When BaLa2PtTe5 (P4/mbm) is calculated with hybrid DFT (HSE06), the calculated least direct gap is 0.67 eV, the calculated band gap with spin-orbit coupling is 0.66 eV and the calculated least direct gap with spin-orbit coupling is 0.66 eV.
When BaIn2O4 (P21/m) is calculated with hybrid DFT (HSE06), the calculated least direct gap is 3.81 eV and the calculated band gap with spin-orbit coupling is 3.70 eV. As measured, BaIn2O4 (monoclinic, P21/c) has a band gap of 2.8 eV (powder, diffuse reflectance).
When F$_{6}$LiPa (R$\bar{3}$) is calculated with hybrid DFT (HSE06), the calculated least direct gap is 6.69 eV, the calculated band gap with spin-orbit coupling is 6.43 eV and the calculated least direct gap with spin-orbit coupling is 6.43 eV.
When BaCs$_{2}$Np$_{2}$S$_{7}$ (I4/mmm) is calculated with hybrid DFT (HSE06), the calculated least direct gap is 1.27 eV.
We ran hybrid DFT (HSE06) on O$_{6}$RbTaTe (Imma) and found that its calculated least direct gap is 4.56 eV, its calculated band gap with spin-orbit coupling is 4.12 eV and its calculated least direct gap with spin-orbit coupling is 4.57 eV.
We ran GW (G0W0@r2SCAN) on sodalite-type Mg$_{4}$N$_{12}$P$_{6}$S and found that its calculated least direct gap is 7.24 eV, its quasiparticle weight at valence top is 0.80 and its quasiparticle weight at conduction bottom is 0.84.
When C$_{18}$H$_{10}$CuN$_{4}$O$_{4}$ (P$\bar{1}$) is calculated with hybrid DFT (HSE06), the calculated least direct gap is 3.61 eV.
When Br$_{6}$Li$_{2}$RbSc (R$\bar{3}$) is calculated with hybrid DFT (HSE06), the calculated least direct gap is 4.74 eV, the calculated band gap with spin-orbit coupling is 4.47 eV and the calculated least direct gap with spin-orbit coupling is 4.55 eV.
We ran hybrid DFT (HSE06) on HgNp$_{3}$O$_{12}$Rb$_{2}$ (C2/m) and found that its calculated least direct gap is 2.74 eV.
We ran GW (G0W0@r2SCAN) on Ca5Al6O14 (Cmc21) and found that its calculated least direct gap is 7.22 eV, its quasiparticle weight at valence top is 0.79 and its quasiparticle weight at conduction bottom is 0.86.
We ran hybrid DFT (HSE06) on C$_{14}$H$_{16}$N$_{2}$O$_{8}$Zn (P$\bar{1}$) and found that its calculated least direct gap is 3.06 eV and its calculated band gap with spin-orbit coupling is 2.86 eV.
We ran hybrid DFT (HSE06) on F$_{8}$RbRe (P4/nmm) and found that its calculated least direct gap is 3.70 eV, its calculated band gap with spin-orbit coupling is 3.66 eV and its calculated least direct gap with spin-orbit coupling is 3.69 eV.
We ran r2SCAN+rVV10 on CaMg3Br8 (R-3m) and found that its calculated least direct gap is 4.90 eV.
When delafossite AgCrO$_{2}$ is calculated with hybrid DFT (HSE06), the calculated least direct gap is 3.76 eV. In the lab, it shows a smallest direct gap of 2.9 eV (powder, diffuse reflectance).
We ran hybrid DFT (HSE06) on Mg$_{3}$N$_{4}$SrTi (I4$_{1}$/a) and found that its calculated least direct gap is 3.79 eV and its calculated band gap with spin-orbit coupling is 3.60 eV.
We ran r2SCAN+rVV10 on Cs2MgHg2Te4 (C2/m) and found that its calculated least direct gap is 1.08 eV and its calculated band gap with spin-orbit coupling is 0.84 eV.